Hf3ZrTiN5 (Imm2), -1.5% biaxial strain in the (001) plane by r²SCAN -> calculated band gap E_g 0.0 eV
rhombohedral ordered BiSbS1.5Se1.5 (R3m), +1.5% uniaxial strain along [1-100], other dimensions held by PBE+D3(BJ) -> average nearest-neighbour interatomic distance 2.788 angstrom, shortest S–neighbor distance in the first coordination shell 2.683 angstrom, maximum first-shell S–neighbour separation r_max 2.747 angstrom
4H-Ge, started as P63/mmc by PBE -> volume per atom 24 Å3/atom; vs measured: Ge (Fd-3m): volume 22.64 Å³/atom (298 K, diffraction)
tetragonal ordered Cd0.5Zn0.5O (P-4m2), +1.5% uniaxial strain along [100] by PBE -> volume per atom 15 Å3/atom